First-principles data

formula  symmetry  case  method  remark  result  expt.
CdBe2S3  Cmc21  -  hybrid DFT (HSE06)  -  calculated direct gap Eg^dir 4.25 eV  -
Pr2Br5  P21/m  -  hybrid DFT (HSE06)  4f levels left out  calculated direct gap Eg^dir 1.06 eV; calculated electronic band gap Eg with SOC included 0.91 eV  -
scheelite-type LuVO4  -  -  hybrid DFT (HSE06)  -  calculated direct gap Eg^dir 4.33 eV; D_calc 7.05 g/cm^3; decomposition energy ΔEd (compound minus competing phases) 44 meV per atom  LuVO4 (I41/amd): band gap = 3.8 eV (single crystal); LuVO4 (zircon type, I41/amd): density = 6.23 g/cm³
HfSeS  P-3m1  -  hybrid DFT (HSE06)  -  calculated direct gap Eg^dir 1.85 eV; calculated electronic band gap Eg with SOC included 0.88 eV  -
SrP3  C2/m  -  hybrid DFT (HSE06)  -  calculated direct gap Eg^dir 0.32 eV; calculated electronic band gap Eg with SOC included 0.32 eV  -
InSe  R-3m  -  hybrid DFT (HSE06)  -  calculated direct gap Eg^dir 1.38 eV; calculated electronic band gap Eg with SOC included 1.35 eV  InSe (R3m): band gap = 1.22 eV (modulated reflectance at room temperature); InSe (rhombohedral, R3m): smallest direct gap = 1.35 eV
ZnO  Pm-3n  -  hybrid DFT (HSE06)  -  calculated direct gap Eg^dir 2.68 eV; D_calc 4.62 g/cm^3; decomposition energy ΔEd (compound minus competing phases) 70 meV per atom  ZnO (P63mc): density = 5.606 g/cm³ (bulk); ZnO (wurtzite, P63mc): band gap = 3.2 eV
KSr4Hf3Ti2ON9  P4/nmm  -  hybrid DFT (HSE06)  -  calculated direct gap Eg^dir 2.08 eV  -
Rb4TiO4  P-1  -  r2SCANh  -  calculated direct gap Eg^dir 4.29 eV; D_calc 3.93 g/cm^3; decomposition energy ΔEd (compound minus competing phases) -47 meV per atom  -
Al3SbTe3  Pmm2  -  hybrid DFT (HSE06)  -  calculated direct gap Eg^dir 1.58 eV; calculated electronic band gap Eg with SOC included 1.40 eV  -
BiBeO(PO4)  P21/c  -  hybrid DFT (HSE06)  -  calculated direct gap Eg^dir 4.06 eV; calculated electronic band gap Eg with SOC included 3.54 eV  -
Bi2O3  P2/c  -  hybrid DFT (HSE06)  -  calculated direct gap Eg^dir 3.36 eV  Bi2O3 (β, tetragonal, P-421c): band gap = 2.58 eV
Na12(CN2)5  C2/m  -  hybrid DFT (HSE06)  -  calculated direct gap Eg^dir 1.31 eV  -
Co5(TeO6)(TeO3)2  P3  -  r2SCAN+U+rVV10  -  calculated direct gap Eg^dir 2.18 eV  -
RbKHfO2(O2)  P21/c  -  hybrid DFT (HSE06)  -  calculated direct gap Eg^dir 5.46 eV; calculated electronic band gap Eg with SOC included 5.44 eV  -
CsAl7O2N6  I-4m2  -  hybrid DFT (HSE06)  -  calculated direct gap Eg^dir 4.62 eV  -
Ag2CdSiSe3S  Cm  -  hybrid DFT (HSE06)  -  calculated direct gap Eg^dir 1.65 eV  -
Ag2SnSe2S  Cmc21  -  hybrid DFT (HSE06)  -  calculated direct gap Eg^dir 0.88 eV; calculated electronic band gap Eg with SOC included 0.80 eV  -
Cs2CuVTe4  C2/c  treated as non-magnetic  r2SCAN+rVV10  -  calculated direct gap Eg^dir 1.01 eV  -
ZrTa2O7  C2/c  -  HSEsol  -  calculated direct gap Eg^dir 4.94 eV; calculated electronic band gap Eg with SOC included 4.86 eV; D_calc 7.81 g/cm^3; decomposition energy ΔEd (compound minus competing phases) 21 meV per atom  -
olivine-type Mg2SiS4  -  -  hybrid DFT (HSE06)  -  calculated direct gap Eg^dir 4.03 eV  -
Sc2TiO5  Pnma  -  hybrid DFT (HSE06)  -  calculated direct gap Eg^dir 4.94 eV; D_calc 4.08 g/cm^3; decomposition energy ΔEd (compound minus competing phases) 46 meV per atom  -
Ni7Al2O10  Pmma  -  r2SCAN+U  -  calculated direct gap Eg^dir 3.63 eV  -
Pb2CdS3  P21/m  -  r2SCAN+rVV10  -  calculated direct gap Eg^dir 1.53 eV  -